Computed values

Crystal, Symmetry, System, Method, Result, experimental value
hexagonal HfTaPt₆, "P6₃/mmc, hexagonal", -, r2SCAN, resistivity–mean free path product 29.0 10⁻¹⁶ Ω m²; resistivity–mean free path product along the most favorable axis 23.5 10⁻¹⁶ Ω m²; highest ρλ among the transport axes 54.1 10⁻¹⁶ Ω m²; current spin polarization (I_maj − I_min)/(I_maj + I_min) 0.00 %, -
orthorhombic Hg₃SeS₂, "Imm2, orthorhombic", -, HSE06, cell volume per atom 27.1 Å^3/atom, -
orthorhombic Sc₂SeS₂, "Immm, orthorhombic", -, r2SCAN, lattice contribution to the c-axis thermal conductivity at room temperature from Boltzmann transport theory at the r2SCAN level 7.31 W/m-K, -
Mn3CoSi4, R3, -, r2SCAN, cell volume per atom 11.5 Å^3/atom, -
monoclinic LaZnC, "C2/m, monoclinic", -, "phonons alone in r²SCAN, at 300 K", "r2SCAN electron mean free path at room temperature, including any spin-orbit correction 2.3 nm; r2SCAN electron-phonon resistivity at room temperature, SOC-corrected where applicable 75.68 μΩ-cm", -
triclinic perovskite BiNiO₃, -, -, "HSE06, on the structure from r²SCAN+U", electronic dielectric constant 6.69, -
orthorhombic Ag₃SbS₄, "Pmn2₁, orthorhombic", -, HSE06, calculated direct band gap 1.18 eV, -
triclinic MgMn₂(PO₄)₂F₂, "P-1, triclinic", -, r²SCAN+U, net spin moment 0.00 μB/atom, -
tetragonal In₂SnTe, "I-42d, tetragonal", -, r²SCAN+rVV10, formation energy per atom -0.20 eV atom⁻¹, -
monoclinic VSCl, "C2/m, monoclinic", temperature: 300, Boltzmann equation in r²SCAN+U+rVV10, "r2SCAN+U BTE mode-averaged phonon linewidth normalized by frequency at room temperature 1.03 %; relative contribution of phonon coherences to the lattice thermal conductivity at room temperature (BTE, r2SCAN+U) 0.78 %", -
scheelite-type YCrO₄, -, -, "HSE06, on the structure from r²SCAN+U", electronic dielectric constant 4.63, -
Rb4P2Se9, C2/c, -, r²SCAN+rVV10, compression modulus 16 GPa, -
(21-2) sylvanite AgAuTe₄ surface, -, -, r²SCAN+rVV10, WF 4.94 eV, -
orthorhombic CaB₂O₄, "Pbcn, orthorhombic", -, r²SCANh, calculated direct band gap 7.05 eV; density 2.72 g cm⁻³; formation energy ΔEcp relative to the most competing phases 24 meV atom⁻¹, density = 2.7 g/cm³ (orthorhombic)
monoclinic PdAuO₂, "C2/m, monoclinic", spin-paired calculation, r2SCAN, density 10.23 g cm⁻³; E_coh 3.61 eV atom⁻¹; total DOS at the Fermi energy 0.573 per eV per atom, -
orthorhombic CdSnO₃, "Pnma, orthorhombic", -, HSE06, calculated direct band gap 2.64 eV, band gap = 3.0 eV (powder)